DFT results

Sn<sub>2</sub>Ge<sub>2</sub>SSe<sub>7</sub> in P1 by r²SCAN+D3(BJ)+SOC -> computed largest E<sub>g</sub> near the Fermi energy 0.324 eV, computed highest occupied to lowest unoccupied eigenvalue gap 0.324 eV
SrMoF<sub>6</sub> in P312 by LC-ωPBE (remark: doubtful) -> computed largest E<sub>g</sub> near the Fermi energy 8.566 eV
stannite Cu<sub>2</sub>CdSnTe<sub>4</sub> by HSEsol (remark: doubtful) -> computed largest E<sub>g</sub> near the Fermi energy 0.756 eV
MgZn6Te7 in R3m by DFT-HSE06 -> computed largest E<sub>g</sub> near the Fermi energy 2.257 eV, computed highest occupied to lowest unoccupied eigenvalue gap 2.257 eV
TeSe<sub>2</sub> in C2, neutral Te self-interstitial (Te<sub>i</sub>), 24-atom cell by HISS -> computed largest E<sub>g</sub> near the Fermi energy 1.185 eV, computed highest occupied to lowest unoccupied eigenvalue gap 1.185 eV
CsK<sub>2</sub>Au<sub>3</sub>Sb<sub>2</sub> in R-3m, Rb incorporated on the Cs sublattice (Rb<sub>Cs</sub>), 1 in 4 by DD-r²SCANH -> computed largest E<sub>g</sub> near the Fermi energy 1.628 eV, computed highest occupied to lowest unoccupied eigenvalue gap 1.628 eV
CaAu<sub>2</sub>GeS<sub>2</sub>Se<sub>2</sub> in C2, Ga incorporated on the Ge sublattice (Ga<sub>Ge</sub>), 1 in 4 by HSE06+D3(BJ) -> computed largest E<sub>g</sub> near the Fermi energy 1.241 eV, computed highest occupied to lowest unoccupied eigenvalue gap 0.000 eV
scheelite-type LuVO<sub>4</sub> in I4<sub>1</sub>/a, K incorporated on the Lu sublattice (K<sub>Lu</sub>), 1 in 8 by DFT-r2SCAN -> computed largest E<sub>g</sub> near the Fermi energy 2.791 eV, computed highest occupied to lowest unoccupied eigenvalue gap 0.000 eV; vs experimental value: undoped LuVO4 (I41/amd): band gap = 3.79 eV (normal-incidence reflectance maximum)
K<sub>2</sub>Pb<sub>2</sub>O<sub>3</sub> in I2<sub>1</sub>3 by r²SCAN+rVV10 -> computed largest E<sub>g</sub> near the Fermi energy 1.874 eV, computed highest occupied to lowest unoccupied eigenvalue gap 1.874 eV
CdSnGe<sub>2</sub>O<sub>7</sub> in Imma, Sb incorporated on the Ge sublattice (Sb<sub>Ge</sub>) (site 1 of 2), 1 in 8 by LAK -> computed largest E<sub>g</sub> near the Fermi energy 1.580 eV, computed highest occupied to lowest unoccupied eigenvalue gap 0.000 eV
CaZnPH in P63mc, neutral H vacancy, 32-atom cell by DFT (LDA) (remark: doubtful: the moment doesn't fit the electron count, so bands are partly filled on this k-mesh) -> computed largest E<sub>g</sub> near the Fermi energy 0.400 eV, computed highest occupied to lowest unoccupied eigenvalue gap 0.000 eV
Sc<sub>3</sub>In<sub>2</sub>Al<sub>2</sub>N<sub>7</sub> in R-3m, Zn incorporated on the In sublattice (Zn<sub>In</sub>), 16.7% Zn by DFT-r2SCAN -> computed largest E<sub>g</sub> near the Fermi energy 0.956 eV, computed highest occupied to lowest unoccupied eigenvalue gap 0.000 eV
Ca<sub>2</sub>SnO<sub>4</sub> in Pbam, As incorporated on the O sublattice (As<sub>O</sub>) (4-fold site), 1 in 16 by r²SCANh -> computed largest E<sub>g</sub> near the Fermi energy 1.233 eV, computed highest occupied to lowest unoccupied eigenvalue gap 1.233 eV, total spin magnetic moment of the cell 1 μB, largest on-site spin moment 0.495 μB; vs experimental value: undoped Ca2SnO4 (Pbam): band gap = 5.05 eV
bridgmanite (MgSiO3) in Pnma by PBEsol+D3(BJ) -> computed largest E<sub>g</sub> near the Fermi energy 5.933 eV, computed highest occupied to lowest unoccupied eigenvalue gap 5.933 eV; vs experimental value: MgSiO3 (enstatite, Pbca): band gap = 8.8 eV (300 K, normal-incidence specular reflectance)
Hg<sub>3</sub>ZnSe<sub>2</sub>Te<sub>2</sub> in R3m, neutral Hg antisite on the Se site (Hg<sub>Se</sub>) (next to 1 Hg and 3 Zn), 32-atom cell by DFT (LDA) -> computed largest E<sub>g</sub> near the Fermi energy 0.245 eV, computed highest occupied to lowest unoccupied eigenvalue gap 0.245 eV
geikielite (MgTiO3) in R-3 by PBEsol+SOC -> computed largest E<sub>g</sub> near the Fermi energy 3.589 eV, computed highest occupied to lowest unoccupied eigenvalue gap 3.589 eV; vs experimental value: band gap = 3.7 eV (298 K)
Mo2S3Se in R3m by r²SCAN0 -> computed largest E<sub>g</sub> near the Fermi energy 1.321 eV, computed highest occupied to lowest unoccupied eigenvalue gap 1.321 eV; vs experimental value: Mo2S3Se (alloy, P63/mmc): optical gap = 1.79 eV (1 layer, photoluminescence)
CuAs<sub>7</sub>PS<sub>7</sub>Br in P2<sub>1</sub>/c, Te incorporated on the Br sublattice (Te<sub>Br</sub>), 1 in 4 by rVV10 -> computed largest E<sub>g</sub> near the Fermi energy 1.163 eV, computed highest occupied to lowest unoccupied eigenvalue gap 0.000 eV
GaAl6P4As3 in R3m by M08-SO -> computed largest E<sub>g</sub> near the Fermi energy 3.983 eV, computed highest occupied to lowest unoccupied eigenvalue gap 3.983 eV
Ba<sub>3</sub>NiO<sub>4</sub> in R-3c by EV93 (remark: doubtful) -> computed largest E<sub>g</sub> near the Fermi energy 1.117 eV
MgC<sub>2</sub> in P4<sub>2</sub>/mnm, Se incorporated on the Mg sublattice (Se<sub>Mg</sub>), 1 in 16 by DD-PBE0 -> computed largest E<sub>g</sub> near the Fermi energy 3.243 eV, computed highest occupied to lowest unoccupied eigenvalue gap 3.243 eV
Ga<sub>4</sub>TeSe<sub>3</sub> in Pmn2<sub>1</sub> by optPBE-vdW -> computed largest E<sub>g</sub> near the Fermi energy 0.476 eV, computed highest occupied to lowest unoccupied eigenvalue gap 0.476 eV
Cd<sub>4</sub>ZnSeTe<sub>4</sub> in Cm, neutral Te-site vacancy (V<sub>Te</sub>) (site 1 of 4), 30-atom cell by DFT-HSE06 -> computed largest E<sub>g</sub> near the Fermi energy 1.338 eV, computed highest occupied to lowest unoccupied eigenvalue gap 1.338 eV
Ba<sub>2</sub>Cd<sub>2</sub>Sb<sub>3</sub> in C2/m, In incorporated on the Cd sublattice (In<sub>Cd</sub>) (site 1 of 2), 1 in 8 by DFT-HSE06 -> computed largest E<sub>g</sub> near the Fermi energy 0.284 eV, computed highest occupied to lowest unoccupied eigenvalue gap 0.000 eV